At the DFT (PBEsol) level, SnPbSSe (space group P3m1) (m/n superlattice, m = 1, n = 1) shows a D_calc of 6.761 g/cm^3, a mean NN distance of 2.859 angstrom, a cell length a of 4.071 angstrom, a c lattice constant of 7.476 angstrom, a mean interatomic distance between lead and its 6 nearest neighbouring atoms of 3.039 angstrom and a mean interatomic distance between tin and its 6 nearest neighbouring atoms of 2.980 angstrom.
According to DFT (PBE), FeMoCo3Pt3 (space group Pmm2) (2 + 2 superlattice) has a D_calc of 14.14 g/cm^3, a mean NN distance of 2.609 angstrom, a cell length a of 3.760 angstrom, a unit-cell parameter b of 3.779 angstrom, a c lattice constant of 15.11 angstrom and a mean interatomic distance between iron and its 12 nearest neighbouring atoms of 2.665 angstrom.
According to rVV10, Nb2Ta2S3Te3Se2 (space group P3m1) has a D_calc of 6.919 g/cm^3, a mean NN distance of 2.633 angstrom, a cell length a of 3.536 angstrom, a c lattice constant of 26.25 angstrom and a mean interatomic distance between niobium and its 6 nearest neighbouring atoms of 2.636 angstrom.
At the DFT (PBEsol) level, MgSnSe₂ (space group Pm) shows a D_calc of 4.541 g/cm^3, a mean NN distance of 2.618 angstrom, a cell length a of 4.078 angstrom, a unit-cell parameter b of 4.337 angstrom, a c lattice constant of 6.519 angstrom and an angle β between the conventional lattice vectors a and c of 107.3 deg.
According to DFT (PBEsol), Ca₂TeSe (space group P4/nmm) (m/n superlattice, m = 2, n = 2) has a D_calc of 4.196 g/cm^3, a mean NN distance of 2.946 angstrom, a cell length a of 4.321 angstrom, a c lattice constant of 12.16 angstrom, a mean interatomic distance between tellurium and its 6 nearest neighbouring atoms of 3.092 angstrom and a mean interatomic distance between selenium and its 6 nearest neighbouring atoms of 3.010 angstrom.
At the PBE+D3(BJ) level, PtPdTe₂Se₂ (space group P2) (m/n superlattice, m = 2, n = 2) shows a D_calc of 9.015 g/cm^3, a mean NN distance of 2.589 angstrom, a cell length a of 4.964 angstrom, a unit-cell parameter b of 7.804 angstrom, a c lattice constant of 6.797 angstrom and an angle β between the conventional lattice vectors a and c of 91.01 deg.
According to DFT (PBEsol), Sn₂SiGeC₄ (space group P-4m2) (m/n superlattice, m = 2, n = 2) has a D_calc of 6.009 g/cm^3, a mean NN distance of 2.013 angstrom, a cell length a of 3.344 angstrom, a c lattice constant of 19.08 angstrom, a mean interatomic distance between silicon and its 4 nearest neighbouring atoms of 1.939 angstrom and a mean interatomic distance between germanium and its 4 nearest neighbouring atoms of 1.999 angstrom.
According to DFT (PBEsol), Cu₂ZnSnSe₂S₂ (space group P-4) (m/n superlattice, m = 2, n = 2) has a D_calc of 5.264 g/cm^3, a mean NN distance of 2.340 angstrom, a cell length a of 5.517 angstrom, a c lattice constant of 11.05 angstrom, a mean interatomic distance between sulfur and its 4 nearest neighbouring atoms of 2.340 angstrom and a mean interatomic distance between selenium and its 4 nearest neighbouring atoms of 2.450 angstrom.
According to r2SCAN meta-GGA, BaSrZrTiO6 (space group Pmm2) (2 + 2 superlattice) has a D_calc of 5.604 g/cm^3, a mean NN distance of 2.113 angstrom, a cell length a of 4.079 angstrom, a unit-cell parameter b of 16.11 angstrom, a c lattice constant of 4.151 angstrom and a mean interatomic distance between barium and its 12 nearest neighbouring atoms of 2.913 angstrom.
According to DFT (PBE), MgCu2Si (space group P63/mmc) has a D_calc of 5.144 g/cm^3, a mean NN distance of 2.418 angstrom, a cell length a of 4.336 angstrom, a c lattice constant of 7.117 angstrom and a mean interatomic distance between silicon and its 14 nearest neighbouring atoms of 2.843 angstrom.
At the DFT (PBE) level, PdIr (space group P-3m1) (m/n superlattice, m = 4, n = 4) shows a D_calc of 16.60 g/cm^3, a mean NN distance of 2.728 angstrom, a cell length a of 2.763 angstrom, a c lattice constant of 18.08 angstrom, a mean interatomic distance between iridium and its 12 nearest neighbouring atoms of 2.743 angstrom and a mean interatomic distance between palladium and its 12 nearest neighbouring atoms of 2.787 angstrom.
According to DFT (PBEsol), CoNiTa₄ (space group P4/mmm) (m/n superlattice, m = 1, n = 1) has a D_calc of 13.77 g/cm^3, a mean NN distance of 2.540 angstrom, a cell length a of 4.155 angstrom, a c lattice constant of 5.878 angstrom, a mean interatomic distance between nickel and its 8 nearest neighbouring atoms of 2.552 angstrom and a mean interatomic distance between cobalt and its 8 nearest neighbouring atoms of 2.538 angstrom.
According to DFT (PBEsol), Cs2Se (space group Fm-3m) has a D_calc of 4.002 g/cm^3, a mean NN distance of 3.595 angstrom, a cell length a of 8.302 angstrom and a mean interatomic distance between cesium and its 4 nearest neighbouring atoms of 3.595 angstrom. Measurements on Cs2Se (phase not stated) find a density of 4.39 g/cm³ (pycnometric).
At the r2SCAN meta-GGA level, WGaB (space group Cmcm) shows a D_calc of 12.62 g/cm^3, a mean NN distance of 2.161 angstrom, a cell length a of 3.228 angstrom, a unit-cell parameter b of 13.74 angstrom, a c lattice constant of 3.136 angstrom and an average nearest-neighbor distance for gallium atoms of 2.320 angstrom.
At the DFT (PBEsol) level, BST50 (space group Pmma) (m/n superlattice, m = 2, n = 2) shows a D_calc of 5.652 g/cm^3, a mean NN distance of 2.122 angstrom, a cell length a of 5.579 angstrom, a unit-cell parameter b of 3.941 angstrom, a c lattice constant of 11.14 angstrom and a mean interatomic distance between barium and its 12 nearest neighbouring atoms of 2.808 angstrom.
At the DFT (PBEsol) level, MnCoAs₂P₂ (space group P2/m) (m/n superlattice, m = 1, n = 1) shows a D_calc of 6.529 g/cm^3, a mean NN distance of 2.295 angstrom, a cell length a of 5.116 angstrom, a unit-cell parameter b of 2.794 angstrom, a c lattice constant of 5.796 angstrom and an angle β between the conventional lattice vectors a and c of 91.51 deg.
According to DFT (PBE), Fe₂CoPt₃NiRh (space group Pm) (m/n superlattice, m = 2, n = 2) has a D_calc of 14.08 g/cm^3, a mean NN distance of 2.621 angstrom, a cell length a of 7.545 angstrom, a unit-cell parameter b of 3.777 angstrom, a c lattice constant of 7.595 angstrom and an angle β between the conventional lattice vectors a and c of 90.19 deg.
At the DFT-LDA level, CrMoN₂ (space group P3m1) (m/n superlattice, m = 4, n = 4) shows a D_calc of 8.375 g/cm^3, a mean NN distance of 2.060 angstrom, a cell length a of 2.744 angstrom, a c lattice constant of 21.40 angstrom, a mean interatomic distance between molybdenum and its 6 nearest neighbouring atoms of 2.133 angstrom and a mean interatomic distance between chromium and its 6 nearest neighbouring atoms of 2.017 angstrom.
According to DFT-LDA, TaWCN (space group P3m1) (4 + 4 superlattice) has a D_calc of 12.97 g/cm^3, a mean NN distance of 1.980 angstrom, a cell length a of 3.110 angstrom, a c lattice constant of 23.89 angstrom, a mean interatomic distance between nitrogen and its 4 nearest neighbouring atoms of 2.040 angstrom and a mean interatomic distance between carbon and its 4 nearest neighbouring atoms of 2.037 angstrom.
At the DFT (PBE) level, HfTaNb₂C₄ (space group P-6m2) (m/n superlattice, m = 1, n = 1) shows a D_calc of 9.070 g/cm^3, a mean NN distance of 2.161 angstrom, a cell length a of 3.742 angstrom, a c lattice constant of 8.956 angstrom, a mean interatomic distance between tantalum and its 5 nearest neighbouring atoms of 2.181 angstrom and a mean interatomic distance between hafnium and its 5 nearest neighbouring atoms of 2.203 angstrom.
At the DFT (PBEsol) level, Al₃PAsSb (space group P3m1) shows a D_calc of 3.550 g/cm^3, a mean NN distance of 2.450 angstrom, a cell length a of 4.076 angstrom, a c lattice constant of 10.03 angstrom and a mean interatomic distance between aluminum and its 4 nearest neighbouring atoms of 2.503 angstrom.
At the DFT (PBEsol) level, LiCuTa₂O₆ (space group R-3) (m/n superlattice, m = 2, n = 2) shows a D_calc of 8.165 g/cm^3, a mean NN distance of 1.980 angstrom, a cell length a of 5.169 angstrom, a c lattice constant of 27.86 angstrom, a mean interatomic distance between lithium and its 3 nearest neighbouring atoms of 2.005 angstrom and a mean interatomic distance between copper and its 3 nearest neighbouring atoms of 1.967 angstrom.
At the DFT (PBEsol) level, ZrTiTa₂W₂ (space group Pmna) (m/n superlattice, m = 2, n = 2) shows a D_calc of 13.66 g/cm^3, a mean NN distance of 2.732 angstrom, a cell length a of 5.404 angstrom, a unit-cell parameter b of 10.42 angstrom, a c lattice constant of 7.507 angstrom and a mean interatomic distance between titanium and its 6 nearest neighbouring atoms of 2.646 angstrom.
At the DFT (PBEsol) level, In₂AlGaAs₂Bi₂ (space group Pmm2) (m/n superlattice, m = 2, n = 2) shows a D_calc of 6.237 g/cm^3, a mean NN distance of 2.611 angstrom, a cell length a of 4.335 angstrom, a unit-cell parameter b of 4.413 angstrom, a c lattice constant of 24.89 angstrom and a mean interatomic distance between aluminum and its 4 nearest neighbouring atoms of 2.621 angstrom.
According to PBE+D3(BJ), SbAsS2I2 (space group P21/m) (2 + 2 superlattice) has a D_calc of 5.130 g/cm^3, a mean NN distance of 2.609 angstrom, a cell length a of 8.365 angstrom, a unit-cell parameter b of 3.938 angstrom, a c lattice constant of 10.12 angstrom and an angle β between the conventional lattice vectors a and c of 91.05 deg.
At the DFT (PBEsol) level, La₂AlGaO₆ (space group P4/mmm) (m/n superlattice, m = 2, n = 2) shows a D_calc of 6.997 g/cm^3, a mean NN distance of 2.057 angstrom, a cell length a of 3.822 angstrom, a c lattice constant of 15.29 angstrom, a mean interatomic distance between aluminum and its 6 nearest neighbouring atoms of 1.895 angstrom and a mean interatomic distance between gallium and its 6 nearest neighbouring atoms of 1.927 angstrom.
According to r2SCAN meta-GGA, K₂AgP (space group Cmcm) has a D_calc of 3.206 g/cm^3, a mean NN distance of 2.894 angstrom, a cell length a of 9.823 angstrom, a unit-cell parameter b of 7.712 angstrom, a c lattice constant of 5.936 angstrom and a mean interatomic distance between phosphorus and its 2 nearest neighbouring atoms of 2.443 angstrom. Measurements on it find a = 9.813, b = 7.694, c = 5.964 Å (diffraction, on the paper's own axes).
At the DFT (PBE) level, CdHgTe₂ (space group P2) (m/n superlattice, m = 2, n = 2) shows a D_calc of 7.199 g/cm^3, a mean NN distance of 2.790 angstrom, a cell length a of 7.988 angstrom, a unit-cell parameter b of 9.426 angstrom, a c lattice constant of 10.44 angstrom and an angle β between the conventional lattice vectors a and c of 90.07 deg.
At the PBE+D3(BJ) level, GeSSe (space group P3m1) shows a D_calc of 4.885 g/cm^3, a mean NN distance of 2.481 angstrom, a cell length a of 3.510 angstrom, a c lattice constant of 5.851 angstrom and a mean interatomic distance between germanium and its 6 nearest neighbouring atoms of 2.494 angstrom. When GeSSe (α) is measured, the density is 4 g/cm³.
According to DFT (PBE), ScInGaAlO₆ (space group R3) (m/n superlattice, m = 2, n = 2) has a D_calc of 5.438 g/cm^3, a mean NN distance of 1.964 angstrom, a cell length a of 5.211 angstrom, a c lattice constant of 27.46 angstrom, a mean interatomic distance between indium and its 6 nearest neighbouring atoms of 2.195 angstrom and a mean interatomic distance between scandium and its 6 nearest neighbouring atoms of 2.140 angstrom.
According to DFT (PBEsol), MgZnO2 (space group P-4m2) (2 + 2 superlattice) has a D_calc of 4.255 g/cm^3, a mean NN distance of 1.973 angstrom, a cell length a of 3.240 angstrom, a c lattice constant of 9.047 angstrom, a mean interatomic distance between zinc and its 4 nearest neighbouring atoms of 1.975 angstrom and a mean interatomic distance between magnesium and its 4 nearest neighbouring atoms of 1.976 angstrom.
According to r2SCAN meta-GGA, CsKPtC2 (space group P2/m) (1 + 1 superlattice) has a D_calc of 4.821 g/cm^3, a mean NN distance of 2.182 angstrom, a cell length a of 5.203 angstrom, a unit-cell parameter b of 5.450 angstrom, a c lattice constant of 9.501 angstrom and an angle β between the conventional lattice vectors a and c of 90.28 deg.